When Ge4SeS3 (space group Pm-3m) is calculated with PET-MAD-S 1.6 (machine-learned potential), the volume is 20.6 Å³ per atom.

When Mg5Se2Te3 (space group I-4m2) is calculated with RPBE, the volume is 32.9 Å³ per atom.

We ran DFT-LDA on SnSSe (space group P21/m) and found that its volume is 23.0 Å³ per atom.

When 3R-tungsten disulfide (space group R3m) (biaxially strained by -2% in the (10-10) plane) is calculated with GFN1-xTB (tight binding), the volume is 16.4 Å³ per atom. When unstrained WS2 (R3m) is measured, the volume is 17.74 Å³/atom (diffraction).